Simulation summary

γ-gallium selenide (+2% biaxial strain in the (0001) plane) was studied in SevenNet-0+D3(BJ) (machine-learned potential), where its lowest optical phonon frequency at Γ (imaginary shown as negative) equals 42.65 1/cm. Within LDA, YAl2N3 (P-3m1, no. 164) is found to have an atomic volume of 10.0 Å³/atom. CdHgSeTe (R3m, no. 160) (-1% uniaxial strain along [0001]) was studied in PBEsol, where its lattice parameter a equals 4.486 angstrom, its cell parameter along the c axis equals 21.62 angstrom, its crystal density equals 6.869 g/cm³, its nearest-neighbor distance averaged over all atoms equals 2.682 angstrom, its shortest center-to-vertex distance in the Se coordination polyhedron equals 2.624 angstrom and its first-shell Se bond distance (max.) equals 2.705 angstrom. WMo (Imma, no. 74) (+2.4% uniaxial strain along [010], other dimensions held) was studied in PBEsol, where its nearest-neighbor distance averaged over all atoms equals 2.720 angstrom, its shortest center-to-vertex distance in the W coordination polyhedron equals 2.720 angstrom and its first-shell W bond distance (max.) equals 2.767 angstrom. GaAlO3 (R3m, no. 160) was studied in MACE-MPA-0 (machine-learned potential), where its lowest optical phonon frequency at Γ (imaginary shown as negative) equals 165.1 1/cm. CaMnSnO4 (Imma, no. 74) (+1% uniaxial strain along [100]) was studied in PBE (remark: doubtful), where its D(E) averaged from about 0.4 eV below to about 0.4 eV above EF equals 0.089 states/eV per atom and its spin polarisation near the Fermi level equals 60.76 %. AuAgMg2 (Fm-3m, no. 225) was studied in MACE-MPA-0 (machine-learned potential), where its atomic volume equals 18.1 Å³/atom. Within PBE+D3+SOC, half-Heusler MgAuSn is found to have a D(E) averaged from about 0.2 eV below to about 0.2 eV above EF of 0.337 states/eV per atom and an avg. Fermi velocity vF of 9.407 10⁵ m/s. CrSbCl (P3m1) was studied in rev-vdW-DF2 (remark: not the ground state), where its formation enthalpy equals -0.29 eV/atom. In (Im-3m) was studied in r2SCAN, where its atomic volume equals 26.6 Å³/atom. In the lab, In (I4/mmm) shows a volume of 26.14 Å³/atom (diffraction). PbSi4C5 (R3m, no. 160) was studied in mBJ, where its calculated Eg^dir equals 1.236 eV. Within PBEsol, Ba3Sn2O7 (I4/mmm) is found to have a formation enthalpy of -2.43 eV/atom. NbMnFe4 (P-6m2, no. 187) was studied in PBE, where its D(E) averaged from about 0.4 eV below to about 0.4 eV above EF equals 1.054 states/eV per atom, its spin polarisation near the Fermi level equals 2.29 % and its maximum local spin moment equals 3.297 μ_B. Within PBE, TmMn6Ga2Sn4 (P6/mmm, no. 191) is found to have a formation enthalpy of -0.15 eV/atom. Within PBE+D3(BJ), In2AlB3N6 (P-6) is found to have a crystal density of 4.066 g/cm³, a nearest-neighbor distance averaged over all atoms of 1.599 angstrom, a lattice parameter a of 5.099 angstrom, a cell parameter along the c axis of 6.766 angstrom and an average In-site bond length (3 nearest neighbors) of 2.060 angstrom. PbGe7 (P3m1) was studied in PBE, where its D(E) averaged from about 0.2 eV below to about 0.2 eV above EF equals 0.124 states/eV per atom. Within PBEsol, TaNb5N6 (Imm2, no. 44) is found to have a calculated E_gap of 0.00 eV. GaB7N4As4 (Pmm2, no. 25) was studied in LDA, where its D(E) averaged from about 0.4 eV below to about 0.4 eV above EF equals 0.054 states/eV per atom. GeSiO4 (Cmmm, no. 65) (-0.8% uniaxial strain along [100]) was studied in PBEsol, where its directionally averaged hole effective mass (harmonic mean) equals 1.253 m_e, its strain energy per atom equals 0.980 meV per atom and its uniaxial normal stress (compression negative) equals -4.058 GPa. Within PBEsol, Mg2CdCaSe4 (Cm, no. 8) is found to have a conduction-band effective mass of 0.19 m_e. Within MACE-MPA-0 (machine-learned potential), SrAl2NbO6 (P-3m1, no. 164) is found to have a c44 of 97.13 GPa. CaEuAl8 (Cmmm) was studied in PBE (remark: doubtful), where its D(E) averaged from about 0.2 eV below to about 0.2 eV above EF equals 0.347 states/eV per atom and its spin polarisation near the Fermi level equals 17.00 %. Mn3Ni3Ge2 (R-3m, no. 166) was studied in PBEsol, where its atomic volume equals 11.3 Å³/atom. GeSi2O6 (C2) (+0.75% uniaxial strain along [001]) was studied in PBE (remark: doubtful), where its directionally averaged hole effective mass (harmonic mean) equals 3.663 m_e. Within PBEsol, TaNbO5 (Pmm2, no. 25) is found to have an atomic volume of 13.8 Å³/atom. cotunnite-type calcium fluoride was studied in PBE+D4, where its E − E_fluorite equals 44.94 meV per atom. In2GaP3 (I-4m2) (on the lattice of In2GaAs3) was studied in PBEsol, where its nearest-neighbor distance averaged over all atoms equals 2.556 angstrom and its average P-site bond length (4 nearest neighbors) equals 2.578 angstrom. Within AM05, ScP2S4I (P4/mmm, no. 123) (at 6 GPa) is found to have a calculated E_gap of 0.00 eV. Within LDA, RhCu3 (Cmmm, no. 65) (-1.5% biaxial strain in the (001) plane) is found to have a D(E) averaged from about 0.2 eV below to about 0.2 eV above EF of 0.699 states/eV per atom and an avg. Fermi velocity vF of 3.979 10⁵ m/s. Within PBE, Zn2SSe (P3m1, no. 156) (+1% biaxial strain in the (0001) plane) is found to have a strain along the (0001) plane normal of -0.575 %. Within r2SCAN, an ultrathin sheet of indium monoselenide is found to have an IP of 6.23 eV. Within WC, NiSi (Pmmn) (+2.4% uniaxial strain along [010]) is found to have a D(E) averaged from about 0.2 eV below to about 0.2 eV above EF of 0.271 states/eV per atom and an avg. Fermi velocity vF of 5.636 10⁵ m/s.